{"formula": "Al4Au4Ni3PdPt4", "sg": "I4mm, tetragonal", "xc": "PET-OMat-S (machine-learned potential)", "remark": "without LO-TO splitting", "highest-frequency Γ mode without LO–TO splitting [cm-1]": 389}
{"formula": "C4S6", "sg": "P2_1/c, monoclinic", "xc": "r2SCAN+D3(BJ)", "volume per atom [Å^3/atom]": 18.7}
{"formula": "Ru3V2Y", "sg": "P4/mmm, tetragonal", "xc": "MACE-MPA-0 (machine-learned potential)", "G_H [GPa]": 65.42, "aggregate Young's modulus Y (VRH) [GPa]": 174.1, "elastic constant C11 [GPa]": 290.7, "elastic constant C12 [GPa]": 112.3, "elastic constant C13 [GPa]": 113.5, "elastic constant C33 [GPa]": 284.2}
{"formula": "A15 V3Au", "sg": "Pm-3n", "xc": "DFT (PBEsol)", "electronic DOS in a window of about ±0.2 eV centered on the Fermi energy [states/eV per atom]": 1.758, "G_H [GPa]": 75.73, "aggregate Young's modulus Y (VRH) [GPa]": 202.9, "elastic constant C11 [GPa]": 378.9, "elastic constant C12 [GPa]": 127.6, "elastic constant C44 [GPa]": 53.28}
{"formula": "C", "sg": "C2/m, monoclinic", "case": "+0.5% [100] uniaxial strain", "xc": "DFT (r2SCAN)", "volume per atom [Å^3/atom]": 6.1, "experimental value": "unstrained C (Fd-3m): volume = 5.67 Å³/atom (293 K, diffraction)"}
{"formula": "Au3Ca2In2Pd", "sg": "P3m1, trigonal", "case": "at 2 GPa", "xc": "PBEsol+SOC", "electronic DOS in a window of about ±0.2 eV centered on the Fermi energy [states/eV per atom]": 0.473}
{"formula": "Mn3Pt", "sg": "P-4m2, tetragonal", "case": "+1.6% strain along [100], no Poisson relaxation", "xc": "DFT (PBEsol)", "electronic DOS in a window of about ±0.4 eV centered on the Fermi energy [states/eV per atom]": 1.071, "largest local spin magnetic moment μ_spin [μ_B]": 2.709, "E(ε) − E(0) [meV atom⁻¹]": 1.981, "stress along the uniaxial loading direction (positive for tension) [GPa]": 3.327, "experimental value": "unstrained Mn3Pt (Cu3Au type, Pm-3m): ordered moment = 3 μB (for Mn, 77 K, atomically ordered)"}
{"formula": "Ga3In2N8Y3", "sg": "P2/m, monoclinic", "xc": "PET-OMAD-S+D3(BJ) (machine-learned potential)", "formation energy [eV atom⁻¹]": -0.79}